Simulation summary

We ran PBEsol+SOC on MnNi2Pd2Cu3 in P4mm and found that its net magnetization is 0.48 μ_B/atom. When USbBi in P4/nmm ((001) in-plane biaxial strain of +1.2%) is calculated with r2SCAN (remark: doubtful: the cell isn't fully relaxed), the net magnetization is 0.00 μ_B/atom. When double perovskite La2NiPtO6 (ferromagnetic order) is calculated with PBEsol, the net magnetization is 0.20 μ_B/atom. When Co2FeSi in Fm-3m is calculated with PBEsol+SOC, the net magnetization is 1.29 μ_B/atom. In the lab, Co2FeSi (Fm-3m) shows a saturation moment per atom of 1.468 μB. We ran LDA on Mn2CoNi in Cmmm and found that its net magnetization is 0.30 μ_B/atom. We ran MS-PBEl on Rb2IrCl2Br4 in I4/mmm and found that its net magnetization is 0.11 μ_B/atom. We ran LDA on PtRuF6 in P312 and found that its net magnetization is 0.01 μ_B/atom. We ran LDA on L21 CrCo2Ge and found that its net magnetization is 1.00 μ_B/atom. We ran PBEsol on Mn4Pt5 in I4/mmm and found that its net magnetization is 1.80 μ_B/atom. When HfTiCoIn in P4mm (+2% axial strain along [110] at fixed cross-section) is calculated with SOGGA, the net magnetization is 0.08 μ_B/atom. When ScCu2O4 in I41/a is calculated with v2-sregTM, the net magnetization is 0.14 μ_B/atom. When Fe5Ga in P4/mmm is calculated with LDA (VWN), the net magnetization is 1.89 μ_B/atom. When Rb2VBr5 in I4mm (uniaxial strain ∥ [001]: -0.8%) is calculated with PBEsol, the net magnetization is 0.25 μ_B/atom. We ran r2SCAN on CuCo5 in Cmmm ((100) in-plane biaxial strain of +0.75%) and found that its net magnetization is 1.55 μ_B/atom. We ran PBEsol on Y3Co7Ru2 in R-3m and found that its net magnetization is 0.41 μ_B/atom. When TaRuCoAl in Pmmm (constrained to the TaRuCoCu lattice) is calculated with HISS (remark: doubtful: a missing or small moment may come from starting with too little spin, or none), the net magnetization is 0.02 μ_B/atom. We ran r2SCAN on TaRuAgO6 in P312 and found that its net magnetization is 0.22 μ_B/atom. When PrSeCl in P4/nmm (constrained to the PrTeCl lattice) is calculated with PBEsol, the net magnetization is 0.67 μ_B/atom. We ran PBEsol on FeCoPd4Ni10 in C2/m (uniaxial strain ∥ [010]: +0.5%) and found that its net magnetization is 0.74 μ_B/atom. We ran BLYP on CoFe2Zn in P4mm and found that its net magnetization is 1.47 μ_B/atom. When MnCo2In in Fm-3m (constrained to the MnCo2Al lattice) is calculated with PBEsol+SOC, the net magnetization is 1.04 μ_B/atom. We ran r2SCAN on MgFePd6 in P4/mmm and found that its net magnetization is 0.59 μ_B/atom. When Mn3Pt7 in C2/m (-3% uniaxial strain along [010]) is calculated with r2SCAN, the net magnetization is 1.36 μ_B/atom. When Rb2MnBr4 in Fmmm (uniaxial strain ∥ [001]: -1%) is calculated with HSE06, the net magnetization is 0.00 μ_B/atom.